{"formula": "Mg3Be3Se4Te2", "sg": "P3m1", "xc": "r2SCAN+SOC", "formation enthalpy [eV/atom]": -0.92}
{"formula": "Ti3N", "sg": "P6_322", "xc": "TM", "calculated bandgap [eV]": 0.00}
{"formula": "α-diantimony tritelluride", "case": "-1.6% uniaxial strain along [1-100]", "xc": "MACE-MPA-0+D3(BJ) (machine-learned potential)", "remark": "without LO-TO splitting", "ω_max(Γ) [1/cm]": 175, "experimental value": "unstrained Sb2Te3 (rhombohedral, R-3m): highest zone-centre phonon = 165 cm⁻¹ (Raman spectroscopy)"}
{"formula": "In2AlP2As", "sg": "P-3m1", "xc": "PET-MAD-S 1.6 (machine-learned potential)", "remark": "without LO-TO splitting", "ω_max(Γ) [1/cm]": 273}
{"formula": "ordered Sc0.25Al0.75N", "sg": "Amm2", "xc": "HSE06", "average distance from Sc to its 4 nearest neighbors [Å]": 2.048}
{"formula": "MgAg2SiTe4", "sg": "I-42m", "case": "-3% biaxial strain in the (100) plane", "xc": "SG4", "strain energy per atom [meV/atom]": 6.533, "half-trace of the in-plane stress tensor (compression negative) [GPa]": -1.132}
{"formula": "Y2AlN", "sg": "C2/m", "xc": "HSEsol", "average DOS within approximately ±0.4 eV of the Fermi level [states/eV per atom]": 0.389}
{"formula": "CsVP2", "sg": "Fd-3m", "xc": "HSE06", "isotropic Poisson ratio (VRH)": 0.449}
{"formula": "AuGaTe2", "sg": "I-42d", "xc": "BEEF-vdW", "min. optical phonon freq. at Γ (imag. as negative) [1/cm]": 12.26}
{"formula": "Y5AlN6", "sg": "Cmmm", "xc": "r2SCAN", "min. optical phonon freq. at Γ (imag. as negative) [1/cm]": -319.7}
{"formula": "GaSb2O4Br", "sg": "P4/mmm", "case": "on the lattice of InSb2O4Br", "xc": "PBEsol", "median energy of optical transitions [eV]": 5.236}
{"formula": "TiTaCu2", "sg": "P2/m", "xc": "LDA", "remark": "doubtful: it includes the strain energy of another functional's geometry", "formation enthalpy [eV/atom]": 0.20}
{"formula": "Rh2Cd3AuZn6", "sg": "I4mm", "xc": "SOGGA", "average DOS within approximately ±0.4 eV of the Fermi level [states/eV per atom]": 0.304}
{"formula": "ordered Mg0.75Zn0.25Te", "sg": "P-43m", "xc": "HSE06", "calculated bandgap [eV]": 2.77}
{"formula": "sodium yttrium oxide (NaYO2)", "sg": "P6_3/mmc", "case": "+1% uniaxial strain along [11-20]", "xc": "HSE06", "calculated minimum direct band gap [eV]": 5.588, "strain energy per atom [meV/atom]": 0.895, "uniaxial stress (tension positive) [GPa]": 2.035}
{"formula": "HfPtS4", "sg": "P-3m1", "case": "+2% biaxial strain in the (0001) plane", "xc": "optB88-vdW", "remark": "without LO-TO splitting", "ω_max(Γ) [1/cm]": 324}
{"formula": "TiMo2Al2", "sg": "P4/mbm", "xc": "WC", "average DOS within approximately ±0.2 eV of the Fermi level [states/eV per atom]": 0.387}
{"formula": "Cs2PtF4Cl2", "sg": "I4/mmm", "case": "-2% uniaxial strain along [001]", "xc": "MN12-SX", "calculated minimum direct band gap [eV]": 3.782}
{"formula": "K3Lu3SeS5", "sg": "P31m", "xc": "PET-MAD-S 1.6 (machine-learned potential)", "S-wave velocity of the polycrystalline material [km/s]": 2.444, "θD^el [K]": 274.4}
{"formula": "Zr5Mo", "sg": "Cmmm", "xc": "HSE06", "calculated bandgap [eV]": 0.00}
{"formula": "MgPdAu6", "sg": "I4/mmm", "xc": "PBEsol", "min. optical phonon freq. at Γ (imag. as negative) [1/cm]": 53.65}
{"formula": "Mg3Al3Sb3SO2", "sg": "Cm", "xc": "HSE06", "remark": "doubtful: the cell's symmetry or starting geometry may have kept it from a lower structure", "average DOS within approximately ±0.4 eV of the Fermi level [states/eV per atom]": 0.057}
{"formula": "K5CuO4", "sg": "C2/m", "xc": "r2SCAN", "density [g cm⁻³]": 2.811, "average nearest-neighbour interatomic distance [Å]": 2.224, "lattice constant a [Å]": 6.192, "b [Å]": 10.64, "lattice parameter c [Å]": 6.272, "lattice parameter β (conventional cell) [°]": 112.6}
{"formula": "NbZnI4", "sg": "C2/m", "xc": "HSE06+D3(BJ)", "average DOS within approximately ±0.2 eV of the Fermi level [states/eV per atom]": 0.484}